First-principles data

crystal	space group	system	observed	functional	remark	highest-frequency Γ mode without LO–TO splitting [cm⁻¹]
KAcTe2	P63/mmc	-	-	r²SCAN	without LO-TO splitting	142
Tl2H2I3Br	Fmm2	+1% biaxial strain in the (001) plane	-	GGA-PBEsol	without LO-TO splitting	1137
LaCu2Zn2	#139	-	-	PET-OMAD-S (machine-learned potential)	without LO-TO splitting	193
inverse Heusler Mn2NiGa	F-43m	-	-	HSEsol	without LO-TO splitting	270
Ni3Al2Sn	#164	-	-	MACE-MPA-0 (machine-learned potential)	without LO-TO splitting	285
SrZrPd2	P4/mmm	-	-	GGA-PBEsol	without LO-TO splitting	181
Co6N	#162	-	-	r²SCAN	without LO-TO splitting	599
LiLuPtSn	#216	-	-	LDA	without LO-TO splitting	341
Bi4Sb2S3	P-3m1	-	-	optB88-vdW	without LO-TO splitting	206
KAuO2	Cmcm	-0.75% biaxial strain in the (001) plane	-	GGA-PBEsol	without LO-TO splitting	607
PtPd5As	#123	-	-	GGA-PBEsol	without LO-TO splitting	252
D022 TaPd3	#139	(001) in-plane biaxial strain of +3%	-	r²SCAN	without LO-TO splitting	196
RhCu5	#123	-	-	SevenNet-l3i5 (machine-learned potential)	without LO-TO splitting	261
tantalum diarsenide (TaAs2)	#181	-	TaAs2 (C2/m): highest zone-centre phonon = 286 cm⁻¹ (by Raman scattering, on a single crystal)	r²SCAN	without LO-TO splitting	209
InGa4BAs6	#156	-	-	GFN1-xTB (tight binding)	without LO-TO splitting	592
Sc2Ni2Ge	#71	+3% (010) biaxial strain, out-of-plane dimension fixed	-	HSE	without LO-TO splitting	250